{"formula": "SnAlZnSc", "sg": "Pmmm, no. 47", "xc": "SevenNet-l3i5 (machine-learned potential)", "volume [Å³/atom]": 19.0}
{"formula": "Al5P2AsSb2", "sg": "Imm2, no. 44", "case": "at 1.5 GPa", "xc": "PBEsol", "volume [Å³/atom]": 23.7}
{"formula": "Mo4IrRhAl6", "sg": "P-3m1", "xc": "PBEsol", "volume [Å³/atom]": 14.4}
{"formula": "1T-Gd2CCl2", "sg": "P-3m1, no. 164", "xc": "r²SCAN+D3(BJ)", "volume [Å³/atom]": 22.3, "experiment": "volume = 23.20 Å³/atom (diffraction)"}
{"formula": "Rh2Ta", "sg": "Cmcm, no. 63", "xc": "r²SCAN", "volume [Å³/atom]": 15.0}
{"formula": "TiNbLaKO6", "sg": "F-43m, no. 216", "xc": "PBEsol", "volume [Å³/atom]": 12.3}
{"formula": "PbY2", "sg": "P4/nmm, no. 129", "xc": "PBEsol", "volume [Å³/atom]": 28.6}
{"formula": "Lu2Cu2SrPbS6", "sg": "Amm2", "xc": "r²SCAN", "volume [Å³/atom]": 21.0}
{"formula": "CsCl-type AlIr", "xc": "MS1", "volume [Å³/atom]": 13.3}
{"formula": "AgPt6Sc", "sg": "P4/mmm, no. 123", "xc": "SevenNet-l3i5 (machine-learned potential)", "volume [Å³/atom]": 16.2}
{"formula": "Ta3N5", "sg": "Cmcm, no. 63", "case": "-1.5% uniaxial strain along [001]", "xc": "PET-OMat-S (machine-learned potential)", "volume [Å³/atom]": 12.9, "experiment": "unstrained Ta3N5 (Cmcm): volume = 12.82 Å³/atom (diffraction)"}
{"formula": "Mg2YAl", "sg": "Fm-3m, no. 225", "xc": "OFR2", "volume [Å³/atom]": 21.4}
{"formula": "SnV2Te3Se3", "sg": "P3m1", "xc": "rev-vdW-DF2", "volume [Å³/atom]": 24.8}
{"formula": "SnPb3SeTe2S", "sg": "C2, no. 5", "xc": "HSE06", "volume [Å³/atom]": 31.3}
{"formula": "α-NbO2", "case": "-1% biaxial strain in the (001) plane", "xc": "rev-vdW-DF2", "volume [Å³/atom]": 11.7, "experiment": "unstrained NbO2 (I41/a): volume = 11.72 Å³/atom (diffraction)"}
{"formula": "Zr6TaSc", "sg": "P-6m2, no. 187", "xc": "PBEsol", "volume [Å³/atom]": 21.8}